First-principles data

cubic La₃YAl₄O₁₂ [Im3̄m] by PET-OMat-S (machine-learned potential) (remark: without LO-TO splitting) → highest Γ-point phonon frequency 738 1/cm
trigonal Ga₄Te₃Se [P3m1], +1% uniaxial strain parallel to [0001] by r²SCAN+D3(BJ) → lattice parameter a 3.994 Å, c lattice constant 16.90 Å, crystallographic density D_x 5.269 g/cm^3, avg. NN distance r_NN 2.523 Å, smallest first-neighbour distance of selenium 2.534 Å, maximum distance from Se to its first-shell neighbors 2.534 Å
fluorite-type NiSi₂, (001) biaxial strain, ε = +1.5% by GFN1-xTB (tight binding) → lowest optical-branch frequency at the BZ center (negative for an imaginary mode) 160.8 1/cm
tetragonal SrZrO₂I₂ [P4mm] by HSE06@PBE → calculated minimum direct energy gap 3.414 eV
monoclinic V₃Se₄ [C2/m], spin polarization neglected by PBEsol → lattice parameter a 13.07 Å, length of lattice vector b 3.252 Å, c lattice constant 6.069 Å, crystallographic density D_x 6.662 g/cm^3, avg. NN distance r_NN 2.442 Å [lab value: V3Se4 (C2/m): a = 13.247, b = 3.463, c = 6.204 Å (single crystal, single-crystal structure refinement, on the paper's own axes)]
TiO2(B) [C2/m], -1.2% biaxial strain in the (010) plane by GLLB-SC → calculated minimum direct energy gap 5.225 eV [lab value: unstrained TiO2 (anatase, I41/amd): smallest direct gap = 3.5 eV]
monoclinic FePd₃B₄ [Pm] by PBEsol → near-Fermi-level density of states (DOS, window half-width ≈ 0.2 eV) 0.387 states/eV per atom, spin polarization ratio near the Fermi energy -12.62 %, largest local spin magnetic moment μ_spin 1.040 μB
tetragonal Y₂CdO₄ [I4/mmm], pressure: 4 GPa by PET-MAD-S 1.6 (machine-learned potential) → average volume per atom 13 A^3/atom